DFT results

Compound; Space group; measured; Method; Result
Cs2SrPbF6; Fm-3m; -; r2SCAN shifted to the HSE06 gap; "refractive index at long wavelengths 1.57; electronic permittivity 2.46; refractive index at 589 nm 1.58; Abbe number 49; onset of direct absorption at 1 per μm 6.42 eV; computed onset above band gap 0.28 eV"
Ac2NBr3; No. 72; -; r2SCAN+rVV10 shifted to the HSE06 gap; "refractive index at long wavelengths 2.07; electronic permittivity 4.28; refractive index at 589 nm 2.13; birefringence at long wavelengths 0.032; birefringence at 589 nm 0.036; Abbe number 26"
NaCu2AuCl8; No. 10; -; r2SCAN+rVV10 shifted to the HSE06 gap; "refractive index at long wavelengths 2.05; electronic permittivity 4.21; refractive index at 589 nm 2.24; birefringence at long wavelengths 0.374; birefringence at 589 nm 0.567; onset of direct absorption at 1 per μm 2.60 eV"
C24H32N6O2S4; P-1; -; r2SCAN+rVV10 shifted to the HSE06 gap; "refractive index at long wavelengths 1.89; electronic permittivity 3.59; refractive index at 589 nm 2.08; birefringence at long wavelengths 0.362; birefringence at 589 nm 0.712; onset of direct absorption at 1 per μm 2.73 eV"
BaIr4In2Sn4; No. 121; -; r2SCAN shifted to the HSE06 gap; "refractive index at long wavelengths 4.58; electronic permittivity 20.9; refractive index at 589 nm 4.90; birefringence at long wavelengths 0.259; birefringence at 589 nm 0.308; onset of direct absorption at 1 per μm 0.64 eV"
Sr2SnS4; No. 62; -; r2SCAN+rVV10 shifted to the HSE06 gap; "refractive index at long wavelengths 2.06; electronic permittivity 4.24; refractive index at 589 nm 2.14; birefringence at long wavelengths 0.063; birefringence at 589 nm 0.075; Abbe number 17"
C6H5Cl2NO; No. 14; -; r2SCAN+rVV10 shifted to the HSE06 gap; "refractive index at long wavelengths 1.81; electronic permittivity 3.29; refractive index at 589 nm 1.87; birefringence at long wavelengths 0.224; birefringence at 589 nm 0.254; Abbe number 17"
Na3ScF6; P21/c; refractive index = 1.368 (β, at 589 nm, in the basal plane); r2SCAN shifted to the HSE06 gap; "refractive index at long wavelengths 1.40; electronic permittivity 1.97; refractive index at 589 nm 1.41; birefringence at long wavelengths 0.006; birefringence at 589 nm 0.007; Abbe number 84"
V3O5 (trivanadium pentoxide); No. 2; V3O5 (semiconducting low-temperature phase, P2/c): electronic permittivity = 3.3 (single crystal, 296 K, reflectance spectra); r2SCAN+U shifted to the HSE06 gap; "refractive index at long wavelengths 2.63; electronic permittivity 6.91; refractive index at 589 nm 3.31; birefringence at long wavelengths 0.291; birefringence at 589 nm 0.723; onset of direct absorption at 1 per μm 1.88 eV"
C10H14MgN4O8; No. 2; -; r2SCAN+rVV10 shifted to the HSE06 gap; "refractive index at long wavelengths 1.68; electronic permittivity 2.82; refractive index at 589 nm 1.71; birefringence at long wavelengths 0.335; birefringence at 589 nm 0.362; Abbe number 32"
Ca2MgRhO6; No. 14; -; r2SCAN shifted to the HSE06 gap; "refractive index at long wavelengths 2.90; electronic permittivity 8.40; refractive index at 589 nm 4.22; birefringence at long wavelengths 0.110; birefringence at 589 nm 0.322; onset of direct absorption at 1 per μm 1.57 eV"
Co3(N2H4)2(N3)6; No. 14; -; r2SCAN shifted to the HSE06 gap; "refractive index at long wavelengths 1.87; electronic permittivity 3.51; refractive index at 589 nm 1.92; birefringence at long wavelengths 0.348; birefringence at 589 nm 0.380; Abbe number 23"
SrCaLaBiO6; No. 118; -; r2SCAN shifted to the HSE06 gap; "refractive index at long wavelengths 1.99; electronic permittivity 3.98; refractive index at 589 nm 2.04; birefringence at long wavelengths 0.059; birefringence at 589 nm 0.061; Abbe number 28"
AgScTe2; No. 10; -; r2SCAN+rVV10 shifted to the HSE06 gap; "refractive index at long wavelengths 3.19; electronic permittivity 10.2; refractive index at 589 nm 3.85; birefringence at long wavelengths 0.041; birefringence at 589 nm 0.480; onset of direct absorption at 1 per μm 1.65 eV"
RbAuSe2; Cmcm; -; r2SCAN+rVV10 shifted to the HSE06 gap; "refractive index at long wavelengths 2.34; electronic permittivity 5.47; refractive index at 589 nm 2.75; birefringence at long wavelengths 1.007; birefringence at 589 nm 1.676; onset of direct absorption at 1 per μm 2.15 eV"
Rb2Ca2UO6; No. 12; -; r2SCAN shifted to the HSE06 gap; "refractive index at long wavelengths 1.77; electronic permittivity 3.13; refractive index at 589 nm 1.80; birefringence at long wavelengths 0.082; birefringence at 589 nm 0.089; Abbe number 35"
Li4MnRhO6; No. 5; -; r2SCAN+U shifted to the HSE06 gap; "refractive index at long wavelengths 2.35; electronic permittivity 5.53; refractive index at 589 nm 2.62; birefringence at long wavelengths 0.246; birefringence at 589 nm 0.399; onset of direct absorption at 1 per μm 1.72 eV"
Rb2LiIrF6; No. 225; -; r2SCAN shifted to the HSE06 gap; "refractive index at long wavelengths 1.58; electronic permittivity 2.48; refractive index at 589 nm 1.59; Abbe number 76; onset of direct absorption at 1 per μm 4.77 eV; computed onset above band gap 0.25 eV"
La2MoO6; No. 14; -; r2SCAN shifted to the HSE06 gap; "refractive index at long wavelengths 2.17; electronic permittivity 4.72; refractive index at 589 nm 2.25; birefringence at long wavelengths 0.064; birefringence at 589 nm 0.074; Abbe number 19"
SrBeUN3; No. 11; -; r2SCAN shifted to the HSE06 gap; "refractive index at long wavelengths 2.37; electronic permittivity 5.60; refractive index at 589 nm 2.48; birefringence at long wavelengths 0.263; birefringence at 589 nm 0.302; Abbe number 13"
ThHTeBr; R3m; -; r2SCAN+rVV10 shifted to the HSE06 gap; "refractive index at long wavelengths 2.60; electronic permittivity 6.74; refractive index at 589 nm 2.86; birefringence at long wavelengths 0.138; birefringence at 589 nm 0.233; Abbe number 6.1"
ordered Na0.5Li0.5GaSe2; No. 82; -; r2SCAN+rVV10 shifted to the HSE06 gap; "refractive index at long wavelengths 2.29; electronic permittivity 5.25; refractive index at 589 nm 2.42; birefringence at long wavelengths 0.034; birefringence at 589 nm 0.022; Abbe number 13"
NaOH; Pbcm; NaOH (orthorhombic, Cmcm): refractive index = 1.457 (at 589 nm, least principal value); r2SCAN shifted to the HSE06 gap; "refractive index at long wavelengths 1.50; electronic permittivity 2.24; refractive index at 589 nm 1.51; birefringence at long wavelengths 0.021; birefringence at 589 nm 0.019; Abbe number 53"
W3Te4Se2; No. 156; -; r2SCAN shifted to the HSE06 gap with spin–orbit coupling; "refractive index at long wavelengths 3.69; electronic permittivity 13.6; refractive index at 589 nm 4.09; birefringence at long wavelengths 0.810; birefringence at 589 nm 0.829; onset of direct absorption at 1 per μm 1.20 eV"
NaGdP4O12; P21/c; -; r2SCAN shifted to the HSE06 gap; "refractive index at long wavelengths 1.57; electronic permittivity 2.46; refractive index at 589 nm 1.58; birefringence at long wavelengths 0.029; birefringence at 589 nm 0.030; Abbe number 95"
C6H12N2O5; No. 15; -; r2SCAN+rVV10 shifted to the HSE06 gap; "refractive index at long wavelengths 1.58; electronic permittivity 2.48; refractive index at 589 nm 1.59; birefringence at long wavelengths 0.083; birefringence at 589 nm 0.087; Abbe number 67"
C15H10O2; No. 2; -; r2SCAN+rVV10 shifted to the HSE06 gap; "refractive index at long wavelengths 1.91; electronic permittivity 3.66; refractive index at 589 nm 2.02; birefringence at long wavelengths 0.592; birefringence at 589 nm 0.750; Abbe number 9.9"
Rb2TlYCl6; No. 14; -; r2SCAN shifted to the HSE06 gap with spin–orbit coupling; "refractive index at long wavelengths 1.73; electronic permittivity 2.98; refractive index at 589 nm 1.76; birefringence at long wavelengths 0.013; birefringence at 589 nm 0.015; Abbe number 30"
RaSr2Te3; P-3m1; -; r2SCAN+rVV10 shifted to the HSE06 gap; "refractive index at long wavelengths 2.32; electronic permittivity 5.37; refractive index at 589 nm 2.49; birefringence at long wavelengths 0.012; birefringence at 589 nm 0.021; onset of direct absorption at 1 per μm 3.01 eV"
FrBiCdCl6; No. 149; -; r2SCAN shifted to the HSE06 gap with spin–orbit coupling; "refractive index at long wavelengths 1.81; electronic permittivity 3.26; refractive index at 589 nm 1.87; birefringence at long wavelengths 0.016; birefringence at 589 nm 0.021; Abbe number 17"
C20H22Br2N2O2; P-1; -; r2SCAN+rVV10 shifted to the HSE06 gap; "refractive index at long wavelengths 1.85; electronic permittivity 3.43; refractive index at 589 nm 1.93; birefringence at long wavelengths 0.482; birefringence at 589 nm 0.570; Abbe number 14"
orthoenstatite magnesium metasilicate; -; refractive index = 1.659 (enstatite, at 589 nm, mean index), electronic permittivity = 2.69 (along b, 60 K, polarised infrared reflectance), size of the birefringence = 0.009 (enstatite (orthorhombic)); r2SCAN shifted to the HSE06 gap; "refractive index at long wavelengths 1.62; electronic permittivity 2.64; refractive index at 589 nm 1.64; birefringence at long wavelengths 0.003; birefringence at 589 nm 0.003; Abbe number 82"